DFT results

Cs3Au3Sb2 (space group R-3m); HSE; magnetic moment: 0.00 μB/atom
BaBe2N2 (space group I4/mcm); HSE; B (HSE06): 106 GPa; shear modulus (HSE06): 65 GPa; elastic modulus E at the HSE06 level: 162 GPa
NiH (space group Fm-3m); GGA-PBEsol; magnetic moment: 0.00 μB/atom
CeTa2Si2N (space group P4/mmm); GGA-PBE; ρ: 9.48 g/cm³; energy of cohesion: 6.69 eV/atom; density of states at the Fermi level: 1.08 per eV per atom
LiBa2ReN4 (space group P21/m); r²SCAN; magnetic moment: 0.00 μB/atom
K3CrMn2P3 (space group C2/m); r²SCAN; volume: 22.7 Å3/atom
AlCrF5 (space group Immm); r2SCAN+U+rVV10 (remark: the magnetic order is undecided); largest local moment: 3.11 μB; volume magnetization μ_0M: 0.56 T; lowest energy among non-FM spin configurations, referenced to FM: 0.0 meV per magnetic atom
wurtzite MgTe; HSEsol; magnetic moment: 0.00 μB/atom
CsV2F6 (space group Fd-3m); GGA-PBE; largest local moment: 1.90 μB; volume magnetization μ_0M: 0.39 T; absolute DOS spin polarization at E_F: 100 %; lowest energy among non-FM spin configurations, referenced to FM: 30 meV per magnetic atom
Rb3ScF6 (space group P21/c); r²SCAN; magnetic moment: 0.00 μB/atom
Na2Ba2Ir2O9 (space group P-3m1); HSE; Heyd–Scuseria–Ernzerhof (HSE06) energy gap E_g: 1.85 eV
defect pyrochlore NaSbO3; r²SCAN; volume: 13.5 Å3/atom; vs experiment: volume = 13.27 Å³/atom (diffraction)
Cs2LiScI6 (space group P-3m1); r2SCAN+rVV10; ρ: 4.52 g/cm³; formation energy with respect to competing phases: -13 meV/atom; energy of cohesion: 3.22 eV/atom
PbBiO2Br (space group P4/mmm); r²SCAN; r2SCAN high-frequency relative permittivity: 5.83
FeGaIrO6 (space group Cmmm); r2SCAN+U; ρ: 7.37 g/cm³; formation energy with respect to competing phases: 36 meV/atom; density of states at the Fermi level: 0.30 per eV per atom
HgCdSe2 (space group P3221); r²SCAN; magnetic moment: 0.00 μB/atom
KCuTe (space group P63/mmc); HSE06 with spin-orbit coupling; E_g,dir − E_g (HSE06+SOC): 0.00 eV; HSE06 energy gap without minus with spin-orbit interaction: 0.18 eV
Na3H5S2O10 (space group P1); the learned potential PET-MAD, at its own relaxed structure and not DFT's; MLIP equilibrium volume V_0: 10.84 Å3/atom; energy of formation from structural optimisation using only a machine-learning force field: -1.545 eV/atom; energy above hull after MLIP-only relaxation: 29 meV/atom
LaMn3Ni2 (space group P6/mmm); r²SCAN; volume: 16.8 Å3/atom; vs experiment: volume = 17.10 Å³/atom (diffraction)
TlF3 (space group I4/mcm); r²SCAN; E_f: -1.95 eV/atom; vs experiment: TlF3 (Pnma): formation enthalpy = -573.2 kJ/mol (298 K)
LuMnGe (space group P4/nmm); r2SCAN with spin-orbit coupling in second variation; μ_orb of the most magnetic atom (r2SCAN): 0.001 μB
Y4Pt3Ge4 (space group C2/m); r²SCAN; E_f: -1.10 eV/atom
beta-PtBr2 (space group R-3); HSE; calculated E_g: 2.65 eV
GaGe2Br7 (space group C2/m); r2SCAN+D4; magnetic moment: 0.00 μB/atom